First-principles data

Q: What does r2SCAN meta-GGA give for TiSi<sub>4</sub>TaC<sub>6</sub> (#156)?
A: The volume per atom is 11 Å^3/atom.

Q: What does r2SCAN+D3(BJ) give for NaAgAl<sub>2</sub>S<sub>4</sub> (#82) ((001) plane strained biaxially by +2%)?
A: The volume per atom is 22 Å^3/atom.

Task: estimate the vdW-DF3-opt2 result for TiMoSi<sub>3</sub>C<sub>5</sub> (#156) ((0001) plane strained biaxially by -1%).
Answer: volume per atom 11 Å^3/atom

Q: What does DFT (PBEsol) give for La<sub>2</sub>CP<sub>3</sub> (#44)?
A: The volume per atom is 19 Å^3/atom.

Task: estimate the r2SCAN+D3(BJ) result for MgAl2O4 spinel (Fd-3m).
Answer: volume per atom 9 Å^3/atom
In experiments on it, the volume is 9.87 Å³/atom (diffraction).

Task: estimate the PET-OMat-S (machine-learned potential) result for BaSrI<sub>2</sub>Br<sub>2</sub> (#31).
Answer: volume per atom 37 Å^3/atom

Q: What does DFT-LDA give for ZrGaSe (#129)?
A: The volume per atom is 18 Å^3/atom.

Q: What does DFT-LDA give for HfSnO<sub>4</sub> (#65)?
A: The volume per atom is 12 Å^3/atom.

Q: What does DFT-LDA give for MgV2Te4 (C2/m)?
A: The volume per atom is 24 Å^3/atom.

Task: estimate the DFT (PBEsol) result for NbNiIrPt (#47).
Answer: volume per atom 14 Å^3/atom

Q: What does PET-OMat-S+D3(BJ) (machine-learned potential) give for Na<sub>2</sub>TaSBr<sub>5</sub> (#107)?
A: The volume per atom is 30 Å^3/atom.

Task: estimate the DFT (PBEsol) result for Ti<sub>2</sub>NiPt (#99).
Answer: volume per atom 14 Å^3/atom

Q: What does HSE06 hybrid DFT give for Cd<sub>4</sub>MgSe<sub>4</sub>Te (#44)?
A: The volume per atom is 30 Å^3/atom.

Q: What does r2SCAN meta-GGA give for HfZrO<sub>4</sub> (#115)?
A: The volume per atom is 11 Å^3/atom.

Task: estimate the DFT (PBEsol) result for Sc<sub>3</sub>Cu<sub>2</sub>Zn (#123) (ε_[110] = +0.5%, uniaxial).
Answer: volume per atom 17 Å^3/atom

Q: What does r2SCAN meta-GGA give for Ca<sub>3</sub>CuAg<sub>2</sub> (#123)?
A: The volume per atom is 24 Å^3/atom.

Q: What does r2SCAN meta-GGA give for InGa3PSb3 (Cm)?
A: The volume per atom is 23 Å^3/atom.

Q: What does BEEF-vdW give for AgO (#131)?
A: The volume per atom is 15 Å^3/atom.
In experiments on AgO (C2/c), the volume is 13.31 Å³/atom (diffraction).

Task: estimate the DFT (PBEsol) result for Sr2NH (P-3m1).
Answer: volume per atom 19 Å^3/atom

Q: What does TM give for A15 Mo<sub>3</sub>Sn?
A: The volume per atom is 16 Å^3/atom.

Task: estimate the CHGNet 0.3.0 (machine-learned potential) result for MoS<sub>3</sub> (#74) ((001) plane strained biaxially by +2%).
Answer: volume per atom 19 Å^3/atom

Q: What does r2SCAN meta-GGA give for Al3Ga2PAs4 (Imm2) (at 0.5 GPa)?
A: The volume per atom is 22 Å^3/atom.

Task: estimate the rigid-ion Morse (force field) result for rock-salt BaO (#225) ((001) plane strained biaxially by -1%).
Answer: volume per atom 20 Å^3/atom

Task: estimate the r2SCAN meta-GGA result for InAl<sub>2</sub>P<sub>2</sub>As (#156).
Answer: volume per atom 23 Å^3/atom

Task: estimate the r2SCAN meta-GGA result for zinc-blende BeO ((001) plane strained biaxially by -3%).
Answer: volume per atom 7 Å^3/atom
As measured, unstrained BeO (P63mc) has a volume of 6.90 Å³/atom (diffraction).

Task: estimate the HSE06 hybrid DFT result for Ca<sub>2</sub>HgNAs (#123).
Answer: volume per atom 20 Å^3/atom

Task: estimate the r2SCAN meta-GGA result for CsPbGaCl<sub>6</sub> (#149).
Answer: volume per atom 35 Å^3/atom

Q: What does CHGNet 0.3.0 (machine-learned potential) give for NiCuSb<sub>2</sub> (#164) ((11-20) plane strained biaxially by -1%)?
A: The volume per atom is 18 Å^3/atom.
Measurements on unstrained NiCuSb2 (P-3m1) find a volume of 18.26 Å³/atom (diffraction).

Task: estimate the DFT (PBEsol) result for BaPtTe (#194).
Answer: volume per atom 28 Å^3/atom

Task: estimate the DFT (PBEsol) result for Cs<sub>3</sub>K<sub>2</sub>AuSb<sub>2</sub> (#166) ((0001) plane strained biaxially by +2.4%).
Answer: volume per atom 41 Å^3/atom

Task: estimate the r2SCAN meta-GGA result for LaBiAl2O6 (R3) (+3% biaxial strain in the (0001) plane).
Answer: volume per atom 11 Å^3/atom

Task: estimate the r2SCAN meta-GGA result for Sn<sub>6</sub>STe<sub>5</sub> (#164) ((10-10) plane strained biaxially by -1.5%).
Answer: volume per atom 30 Å^3/atom